First-principles data

According to PBEsol, K2SrCu [R-3m] has a volume per atom of 47.5 Å3/atom.

At the r2SCAN level, PdSbPo [P213] shows a magnetic moment of 0.00 μB/atom.

According to the Bethe-Salpeter equation (on r2SCAN's bands), SbOF [P2_1/c, monoclinic] has an Eb^BSE (lowest singlet exciton) of 0.663 eV, an energy offset ΔE of the lowest optically bright exciton from the lowest singlet state of 0.000 meV, a total oscillator strength f_tot of the first bright exciton of 3.55 per nm³, an oscillator strength f of the lowest-energy bright exciton, maximized over light polarization of 10.7 per nm³ and a singlet–triplet energy gap ΔEST of 454.8 meV.

At the r2SCAN+rVV10 level, Sc4ZrRe2C7 [Cmmm] shows a transport spin polarisation Pt (negative for minority spin) of 0.0 %, a root-mean-square Fermi speed ⟨v_F²⟩^(1/2) of 3.62 10⁵ m/s, a lowest plasma frequency ωp along any direction of 1.33 eV, a ρ0λ of 25.2 10⁻¹⁶ Ω m², a (ρλ)_min (best transport axis) of 16.6 10⁻¹⁶ Ω m² and a product of bulk resistivity and mean free path along the least favourable axis of 83.4 10⁻¹⁶ Ω m².

At the r2SCAN level, Cs2TlI3 [P-3m1, trigonal] shows a volume per atom of 53.5 Å3/atom.

At the r2SCAN level, LiSr2Fe2N3 [C2/c] shows a calculated band gap of 0.68 eV.

At the r2SCAN+rVV10 level, CsSn2IBr4 [I4/mcm, tetragonal] (remark: or more) shows an electron effective mass in the heaviest direction of 50 m₀.

At the r2SCAN level, Rb2Zn3GaP4 [C222, orthorhombic] shows an E_f of -0.45 eV per atom.

According to r2SCAN, LiBeSb [F-43m, cubic] has a ρ_calc of 4.50 g cm⁻³, a signed distance to the hull of all other phases (positive above) of -9 meV/atom and an atomisation energy per atom of 2.98 eV per atom.

According to r2SCAN, NaLu2Au3 [P4/mmm, tetragonal] has a volume per atom of 21.9 Å3/atom.

According to r2SCAN, Rb3CuSi4 [Ama2, orthorhombic] has a calculated band gap of 1.54 eV.

At the r2SCAN level, ZrMnAs [P-62m, hexagonal] shows a maximum local moment m_max of 3.34 μ_B, a Js of 0.00 T, an unsigned degree of spin polarisation at EF of 0.0 % and an energy advantage of parallel spin alignment over the best alternative arrangement of -44 meV per magnetic atom.

According to r2SCAN+rVV10, Cs3KHBr5 [P-62m, hexagonal] has a ρ_calc of 4.04 g cm⁻³, a signed distance to the hull of all other phases (positive above) of -4 meV/atom and an atomisation energy per atom of 3.00 eV per atom.

According to r2SCAN, Na2W4O13 [C2, monoclinic] has a max. k_t² of 48.0 %, a maximum longitudinal piezoelectric strain coefficient of 35.6 pC/N, a piezoelectric coefficient e33 along the direction of its maximum of 6.08 C m⁻², a highest e31,f of a substrate-clamped film of 2.38 C m⁻², a maximum piezoelectric voltage constant g33 of 85.2 mV m/N and a maximum piezoelectric energy-harvesting FOM (e31,f)²/(ε_0ε_r) of 15.4 GPa.

According to HSE06, of the electrons alone, at long wavelengths, CaAl2O4 [P21/c] has a refractive index n of 1.646 and a birefringence Δn of 0.025. As measured, it has a refractive index of 1.643 (at 589 nm, single value) and a size of the birefringence of 0.02 (single crystal, at 589 nm).

At the r2SCAN level, InZrTe2 [P-6m2] shows an E_f of -0.71 eV per atom.

According to r2SCAN+D4, averaged at 300 K, PtS [P4_2/m, tetragonal] has a ⟨mh*⟩ of 0.99 m₀.

According to r2SCAN+rVV10, for the best-conducting or the mean polarisation, Na2CaHg [Pmmn, orthorhombic] has an Epl of the lowest plasmon mode (best-conducting or average polarization) of 5.14 eV.

At the r2SCAN+rVV10 level, AgZn2GaTe4 [I-4, tetragonal] shows a magnetic moment of 0.00 μB/atom.

At the r2SCAN+U level, Li2CrO2F [P6_3/mmc, hexagonal] shows a ρ_calc of 3.76 g cm⁻³ and a signed distance to the hull of all other phases (positive above) of 22 meV/atom.

At the r2SCAN+rVV10 level, Na3As7 [R3m] shows a volume per atom of 24.1 Å3/atom. In experiments on Na3As7 (P21/c), the volume is 27.23 Å³/atom (293 K, diffraction).

According to r2SCAN+rVV10, KLiO [P2_13, cubic] has an E_f of -1.57 eV per atom.

According to PBEsol, C15 CaAl2 has an E_f of -0.34 eV per atom. As measured, it has a formation enthalpy of -0.346 eV/atom.

At the r2SCAN level, ZrBeB [P63/mmc] shows a magnetic moment of 0.00 μB/atom.